Calculated properties

CoPt₂Ni₂ (space group Imm2) was studied in DFT-PBEsol, where its atomic volume equals 12.5 A^3/atom.
Within DFT-PBEsol, a (110)-oriented slab of TaC (approx. thickness 8 Å, Zr instead of the outermost Ta) is found to have a density of states within about 0.2 eV of the Fermi energy of 0.248 states/eV per atom.
The (100) surface of FeTeS (space group Pmn21) (5.4 Å film) was studied in DFT-PBE (remark: doubtful: it includes the strain energy of another functional's geometry), where its surface formation energy equals 0.98 J m-2.
The (112̄0) face of Y₂C electride (space group R3̄m) (5.3 Å thick film) was studied in DFT (LDA), where its WF equals 3.14 eV. In the lab, Y2C (R-3m) shows a work function of 2.9 eV (polycrystal, photoelectron spectroscopy).